{"formula": "orthorhombic TiGeO₄", "sg": "Cmmm, #65", "xc": "optB88-vdW", "volume per atom [A^3/atom]": 10.3}
{"formula": "monoclinic RuCo₂NiSi₈", "sg": "C2/m, #12", "case": "ε_biax = +1% in the (010) plane, all other strains zero", "xc": "revPBE", "remark": "doubtful: the average over energy may be far from the value at the Fermi level itself, and can even change the other way", "density of electronic states g(E) within roughly 0.4 eV on either side of the Fermi level [states/eV per atom]": 0.405}
{"formula": "monoclinic SiMo₄Ge₇", "sg": "Pm, #6", "xc": "PET-OMAD-S (machine-learned potential)", "bulk modulus K [GPa]": 171}
{"formula": "cubic strontium zirconium trioxide", "xc": "GGA-PBE", "volume per atom [A^3/atom]": 14.6, "measured": "SrZrO3 (Pnma): volume 13.79 Å³/atom (diffraction)"}
{"formula": "CuPbO₂", "case": "two-dimensional structure", "xc": "GGA-PBE", "remark": "doubtful", "E_vac − EF [eV]": 3.94}
{"formula": "trigonal Si₂GeSn", "sg": "P3m1, #156", "case": "under biaxial strain of -1.2% in the (10-10) plane", "xc": "GFN1-xTB (tight binding)", "strain energy [meV atom⁻¹]": 2.601, "avg. in-plane stress (+ = tension) [GPa]": -1.377}
{"formula": "B2 RuNb", "sg": "Pm-3m, #221", "xc": "GGA-PBE", "volume per atom [A^3/atom]": 16.0, "measured": "volume 16.14 Å³/atom (diffraction)"}
{"formula": "HfZrNbSe6", "sg": "P3m1", "xc": "vdW-DF2", "density of electronic states g(E) within roughly 0.2 eV on either side of the Fermi level [states/eV per atom]": 0.334}
{"formula": "orthorhombic Ga₄Sb₃Bi", "sg": "Amm2, #38", "xc": "PBE+D3(BJ)", "remark": "doubtful: it includes the strain energy of another functional's geometry", "heat of formation [eV/atom]": -0.05}
{"formula": "NiAs-type titanium monosulphide", "case": "+1.6% axial strain in the [0001] direction", "xc": "r²SCAN", "density of electronic states g(E) within roughly 0.2 eV on either side of the Fermi level [states/eV per atom]": 0.470}
{"formula": "MgZnO2", "sg": "C2/m", "xc": "GGA-PBEsol", "a-axis lattice constant [angstrom]": 9.957, "b-axis lattice constant [angstrom]": 3.003, "c-axis lattice parameter [angstrom]": 5.187, "ρ [g cm⁻³]": 5.292, "average nearest-neighbor distance ⟨dNN⟩ [angstrom]": 2.109, "conventional unit-cell parameter β [degrees]": 100.0}
{"formula": "rhombohedral Ti₄Co₇Ge₃Si₃", "sg": "R3m, #160", "case": "under biaxial strain of -3% in the (0001) plane", "xc": "GGA-PBEsol", "volume per atom [A^3/atom]": 11.8}
{"formula": "triclinic Hg₄S₂SeTe", "sg": "P1, #1", "case": "P1 chemical order, 50% hetero-pairs", "xc": "GGA-PBE", "volume per atom [A^3/atom]": 30.8}
{"formula": "hexagonal Na₆NP", "sg": "P-6m2, #187", "xc": "GGA-PBE", "heat of formation [eV/atom]": 0.02}
{"formula": "Re₂S₃Se", "case": "two-dimensional structure", "xc": "RPBE", "calculated band gap Eg [eV]": 0.00}
{"formula": "monoclinic TaWN₂", "sg": "Cm, #8", "case": "ε_biax = +1.6% in the (001) plane, all other strains zero", "xc": "r²SCAN", "average nearest-neighbor distance ⟨dNN⟩ [angstrom]": 2.027, "min. Ta–1NN distance [angstrom]": 2.011, "longest Ta–neighbour distance in the first coordination sphere [angstrom]": 2.113}
{"formula": "HfSSe", "sg": "P3m1", "case": "-1.5% biaxial strain in the (0001) plane", "xc": "r²SCAN", "calculated smallest valence-to-conduction band gap at the same k-point [eV]": 1.233}
{"formula": "monoclinic B₅AlN₄P₂", "sg": "Cm, #8", "xc": "PET-OMat-S (machine-learned potential)", "modulus of rigidity (Hill average) [GPa]": 65.48, "Young's modulus (Voigt–Reuss–Hill average) [GPa]": 164.3, "Poisson's ratio (Voigt–Reuss–Hill average)": 0.255, "polycrystalline longitudinal sound velocity [km s⁻¹]": 8.814, "transverse elastic wave velocity in the polycrystal [km s⁻¹]": 5.056, "Debye temperature from elastic wave velocities [K]": 757.6}
{"formula": "tetragonal Fe₂Co₂N", "sg": "P4/mmm, #123", "xc": "GGA-PBE", "density of electronic states g(E) within roughly 0.2 eV on either side of the Fermi level [states/eV per atom]": 0.873, "near-EF spin polarization [%]": -57.28, "maximum spin magnetic moment on a single atom [μ_B]": 2.226}
{"formula": "monoclinic Li₂CoRhO₄", "sg": "C2/m, #12", "case": "under biaxial strain of -1.5% in the (100) plane", "xc": "SCAN", "remark": "doubtful: it includes the strain energy of another functional's geometry", "strain energy [meV atom⁻¹]": -3.123}
{"formula": "Y2GeSiO7", "sg": "Cm", "xc": "GGA-PBE", "remark": "without LO-TO splitting", "highest phonon wavenumber at q = 0 (without LO–TO splitting) [cm⁻¹]": 985}
{"formula": "ZnPtO3", "sg": "Cmcm", "case": "at 4 GPa", "xc": "GGA-PBE", "volume per atom [A^3/atom]": 10.5}
{"formula": "trigonal TaMo₂N₃", "sg": "P-3m1, #164", "xc": "GGA-PBEsol", "heat of formation [eV/atom]": -0.80}
{"formula": "rhombohedral Sc₂Y₃In₃O₁₂", "sg": "R3, #146", "xc": "GGA-PBEsol", "volume per atom [A^3/atom]": 13.0}